DFT results

boron subphosphide (space group R-3m) by HSE06 with spin-orbit coupling where it matters, averaged at 300 K, over all directions => average hole effective mass (HSE06) 0.57 m_e
Mg₂SeS (space group R3m), (01-18) surface plane by r²SCAN+rVV10 => surface formation energy 0.69 J m-2
Hf2In (space group I4/mcm), (201) surface by r²SCAN+rVV10 => surface formation energy 1.88 J m-2
MgZn2-type BaMg₂ by r2SCAN => volume per atom 34.0 Å³ per atom [measured: volume = 34.04 Å³/atom (293 K, diffraction)]
ScAu₂ (space group I4/mmm), (112) surface plane by r2SCAN => work function φ 3.51 eV
Dy3Co6Sn5 (space group Immm) by r²SCAN+rVV10 (remark: 4f moments left out) => largest local moment 1.88 μ_B, μ_0M 0.00 T, unsigned degree of spin polarisation at E_F 0.00 %, ferromagnetic stabilization energy relative to the lowest competing magnetic order -44 meV per magnetic atom
HfAl2Ge (space group I-4m2), (001) surface by r²SCAN+rVV10 => surface formation energy 1.67 J m-2
perovskite SmTiO₃ by r²SCAN+U => B_0 188 GPa
Mg3ZnS4 (space group Pmn21) by r²SCANh => computed E_g^dir 4.37 eV, mass per unit volume 2.53 g/cm³, energy relative to the most stable decomposition products 26 meV atom⁻¹
zinc-blende cuprous chloride (space group F-43m) by r²SCAN+rVV10 => net spin moment 0.00 μB/atom
BiAuO₂ (space group Cmcm) by DD-RSH-CAM with spin-orbit coupling => computed difference between the lowest direct and fundamental band gaps (E_dir − E_g) in DD-RSH-CAM 0.62 eV
Ti₂VC₃ (space group P-3m1) by r²SCAN, harmonic => minimum optical phonon frequency at q = 0 (r2SCAN, imaginary given as negative) 180 cm^-1, largest vibrational wavenumber at the Brillouin-zone centre (r2SCAN, LO shift omitted) 706 cm^-1, minimum r2SCAN phonon frequency at cell-doubling zone-boundary points (negative if imaginary) 123 cm^-1, r2SCAN imaginary soft-mode frequency (most negative value, 0 if none) 0 cm^-1, maximum phonon wavenumber at the r2SCAN level 753 cm^-1, average phonon frequency ⟨ω⟩ calculated with r2SCAN 444 cm^-1